MnSrO3 (I4/mcm) by PET-OMat-S (machine-learned potential) => average volume per atom 12 Å³/atom; vs measured: MnSrO3 (P63/mmc): volume 11.64 Å³/atom (diffraction)
simple cubic Sn, P = 8 GPa by GGA-PBEsol => lattice parameter a 2.918 angstrom, calculated density 7.935 g/cm^3, average nearest-neighbour interatomic distance 2.918 angstrom, shortest Sn nearest-neighbour distance 2.918 angstrom, largest Sn–ligand distance in the first coordination shell 2.918 angstrom, change in cell volume -10.39 %; vs measured: Sn (phase not stated) at ambient pressure: density 7.3 g/cm³ (293 K, higher of two allotrope values)
SnSiGe2O8 (C2/c) by rigid-ion Morse (force field) => v_t (polycrystal) 4.902 km/s, Debye temperature derived from elastic moduli 761.4 K
Pb6Sn2Se5Te3 (Pm) by LDA (remark: doubtful: the gap is so narrow that the bands may be inverted) => direction-averaged hole mass m_h (harmonic mean) 0.104 m_0
Mo2W (P-3m1), uniaxially strained by +2.4% along [0001], zero transverse strain by LDA => DOS within ~0.2 eV of E_F 0.546 states/eV per atom, Fermi-surface average of v_F 7.675 10⁵ m/s
zinc-blende GaAs (F-43m), -0.75% (001) biaxial strain by HSE => theoretical lowest direct bandgap 1.079 eV; vs measured: unstrained GaAs (F-43m): band gap 1.4 eV (300 K)
MnTiSr2O6 (Fm-3m), +1.2% (001) biaxial strain by LDA => average volume per atom 11 Å³/atom
InAl3P4 (P-43m), +1% [001] uniaxial strain by GGA-PBEsol (remark: without LO-TO splitting) => highest optical phonon frequency at Γ 423 cm^-1